HgZnBiI in P3m1 | PET-MAD-S 1.6+D3(BJ) (machine-learned potential) | shear modulus (Hill average) 11.83 GPa | Young's modulus (Hill average) 31.36 GPa | elastic constant C11 44.95 GPa | elastic constant C12 25.26 GPa | elastic constant C13 17.15 GPa | elastic constant C33 60.10 GPa
Hg₂AsBr in R3m | PET-MAD-S 1.6 (machine-learned potential) | formation energy -0.22 eV per atom
KLaHf₂O₆ in Amm2, P = 8 GPa, relaxed from Amm2 | HSE | computed band gap 5.10 eV
Zr₃Hf₃N₈ in R3̄m | HSE06@PBE | computed band gap 1.86 eV
hcp Lu | GGA-PBEsol | volume 27.5 Å³ per atom; vs experimental value: volume 29.69 Å³/atom (diffraction)
Sr2TiHfO6 in P4/mmm | GGA-PBEsol (remark: doubtful) | electron effective mass 0.66 electron masses
WMn₂Sn in Fm3̄m | r²SCAN | volume 13.9 Å³ per atom; vs experimental value: volume 15.75 Å³/atom (diffraction)
CuSbS2 in Pnma, -0.5% uniaxial strain along [001] | GGA-PBEsol | energy relative to the unstrained cell 0.131 meV/atom | uniaxial stress, positive in tension -0.363 GPa
AuCuSn₂ in P3̄m1, uniaxially strained by -3% along [11̄00] | PET-MAD-S 1.6 (machine-learned potential) | energy relative to the unstrained cell 3.555 meV/atom | uniaxial stress, positive in tension -1.800 GPa
VHfS₄ in P2/m | r²SCAN+D3(BJ)-ATM | magnetic moment 0.17 μB per atom
CoPdGe2Si2 in R-3m | SevenNet-l3i5 (machine-learned potential) | volume 15.4 Å³ per atom
spinel ZnAl₂S₄ | GLLB-SC | hole mass (harmonic mean over directions) 0.660 m_e
Y₂GaN₃ in P3̄m1, external pressure of 10 GPa | HSE06@PBE | computed band gap 1.94 eV
Na₂Zn₂O₃ in P2₁/c, (100) in-plane biaxial strain of -3.6% | GGA-PBEsol | electron effective mass 0.24 electron masses
LaPd2Sb2 in P4/nmm, +3.38% shear strain between [110] and [001] | GGA-PBE (remark: doubtful: the cells may differ in a second way, such as a distortion that only some of them made, so their differences needn't come from the stated change) | mean distance to the nearest neighbour 2.795 Å | shortest distance from Pd to its first shell of neighbours 2.617 Å | longest distance from Pd to its first shell of neighbours 2.712 Å
Mg₃Bi in Pm3̄m | LDA (VWN) | density of states within about 0.2 eV of the Fermi level 0.379 states/eV per atom
PbZrO₃ in Amm2, (010) in-plane biaxial strain of +1.6% | r²SCAN | volume 15.0 Å³ per atom; vs experimental value: unstrained PbZrO3 (Amm2): volume 14.36 Å³/atom (diffraction)
ZrSSe, two-dimensional crystal | DFT-LDA | electron affinity 5.39 eV
MnCuCd₂ in P4/mmm, (001) in-plane biaxial strain of +2.4% | GGA-PBEsol | volume 16.0 Å³ per atom
ZrTa₄C₅ in R3̄m, +2.4% strain along [0001], no Poisson relaxation | r²SCAN | mean distance to the nearest neighbour 2.259 Å | shortest distance from Ta to its first shell of neighbours 2.241 Å | longest distance from Ta to its first shell of neighbours 2.268 Å
BaSr₂Hf₃O₉ in P4/mmm | r²SCAN | hole mass (harmonic mean over directions) 1.312 m_e
InGaSb₂ in Cm | GGA-PBEsol (remark: doubtful) | mean Fermi velocity 8.581 10⁵ m/s
CuAu-ordered Ga2AsP in P-4m2 | PBE+D3(BJ) | electron effective mass 0.06 electron masses
Sn2GeSi3N8 in Pm, -1.2% uniaxial strain along [001] | GGA-PBE (remark: doubtful) | hole mass (harmonic mean over directions) 1.990 m_e
HfZr₃O₈ in I4̄2m, (001) in-plane biaxial strain of +2.25% | GGA-PBE (remark: doubtful) | shortest distance from Hf to its first shell of neighbours 2.106 Å | longest distance from Hf to its first shell of neighbours 2.106 Å
NiFe in Pm-3m | GGA-PBEsol | density 8.522 g/cm³ | mean distance to the nearest neighbour 2.438 Å | lattice constant a 2.815 Å | mean distance from the Ni site to its 8 nearest neighbours 2.438 Å; vs experimental value: NiFe (tetrataenite, P4/mmm): density 8.275 g/cm³ (calculated from cell)
PHF2 in P212121, -1% biaxial strain in the (001) plane | r²SCAN+D3(BJ) | lattice constant a 4.224 Å | lattice constant b 6.036 Å | lattice constant c 7.524 Å | density 2.423 g/cm³ | mean distance to the nearest neighbour 1.507 Å | shortest distance from F to its first shell of neighbours 1.599 Å
SiCO₄ in P2, -3.6% biaxial strain in (010), no Poisson relaxation | GGA-PBEsol | mean distance to the nearest neighbour 1.431 Å | shortest distance from C to its first shell of neighbours 1.350 Å | longest distance from C to its first shell of neighbours 1.420 Å
LiGaO₂ in P4/mmm, uniaxially strained by -0.8% along [001] | SevenNet-l3i5+D3(BJ) (machine-learned potential) | lowest optical phonon at the zone centre (negative if imaginary) 82.79 cm⁻¹
La₂MoN₂O₂ in P6̄m2, external pressure of 6 GPa | GGA-PBEsol (remark: doubtful) | spin polarisation near the Fermi level -12.67 %
KNCO in R3m | DFT-LDA | formation energy -1.11 eV per atom
ZrWO₄ in Pc | r²SCAN | density of states within about 0.4 eV of the Fermi level 0.356 states/eV per atom